* B2AsSb in P-4m2, +2% biaxial strain in the (100) plane: DFT-PBEsol average volume per atom 16.2 Å3/atom
* α-MoB2 in P6/mmm: rev-vdW-DF2 average volume per atom 8.8 Å3/atom [lab value: volume 8.27 Å³/atom (diffraction)]
* wurtzite zinc monoxide in P6₃mc, no. 186: DFT-PBE average volume per atom 12.3 Å3/atom [lab value: volume 11.90 Å³/atom (298 K, diffraction)]
* NbCu2Ir in P4/mmm: PET-MAD-S 1.6 (machine-learned potential) average volume per atom 14.1 Å3/atom
* B2 rhodium aluminide: PET-OMAD-S (machine-learned potential) average volume per atom 13.1 Å3/atom
* Ga₂NP in P4̄m2, no. 115: DFT-PBEsol average volume per atom 15.4 Å3/atom
* ZrTaC2 in P4/mmm, 1 + 1 superlattice: DFT-PBEsol average volume per atom 11.7 Å3/atom
* β-Li3N in P63/mmc: PET-MAD-S 1.6+D3(BJ) (machine-learned potential) average volume per atom 8.1 Å3/atom [lab value: Li3N (P6/mmm): volume 11.36 Å³/atom (diffraction)]
* sulvanite Cu3NbS4 in P-43m: PET-OMAD-S (machine-learned potential) average volume per atom 19.9 Å3/atom [lab value: volume 20.80 Å³/atom (294 K, diffraction)]
* ordered Si₀.₅Sn₀.₅ in P6̄m2, no. 187, +1.5% biaxial strain in the (0001) plane: DFT-r2SCAN average volume per atom 27.8 Å3/atom
* TaNb₂B₆ in R3̄m, no. 166: DFT-PBE average volume per atom 9.2 Å3/atom
* ordered Hf₀.₂₅Ti₀.₇₅C in Pm3̄m, no. 221: DFT-PBEsol average volume per atom 10.6 Å3/atom